Within DFT-LDA, the Hf-Mn compound HfMn2 in P63/mmc (+1% biaxial strain in the (11-20) plane) is found to have a volume of 13.2 Å^3/atom. Experimentally, unstrained HfMn2 (P63/mmc) has a volume of 14.79 Å³/atom (diffraction).

hcp Ca in P63/mmc was studied in MEAM (force field), where its volume equals 43.5 Å^3/atom. In the lab, Ca (Fm-3m) shows a volume of 43.34 Å³/atom (diffraction).

La2NiZnSb4 in P-4m2 (at 2 GPa) was studied in GGA-PBE, where its volume equals 24.7 Å^3/atom.

Within r²SCAN, B2 ZrRu in Pm-3m (at 2 GPa) is found to have a volume of 17.2 Å^3/atom. As measured, ZrRu (Pm-3m) at ambient pressure has a volume of 17.21 Å³/atom (diffraction).

Within PET-OMat-S (machine-learned potential), the Li-Ag compound Li2Ag in P6/mmm is found to have a volume of 16.3 Å^3/atom.

Within PET-OMat-S+D3(BJ) (machine-learned potential), Ga3AlP2As2 in Cm is found to have a volume of 21.5 Å^3/atom.

Within PET-OMat-S (machine-learned potential), stannite Cu2CoSnSe4 (+2.4% biaxial strain in the (110) plane) is found to have a volume of 23.8 Å^3/atom. Measurements on unstrained Cu2CoSnSe4 (I-42m) find a volume of 22.72 Å³/atom (diffraction).

NaGe2 in P-3m1 was studied in PBE+D3(BJ), where its volume equals 23.0 Å^3/atom.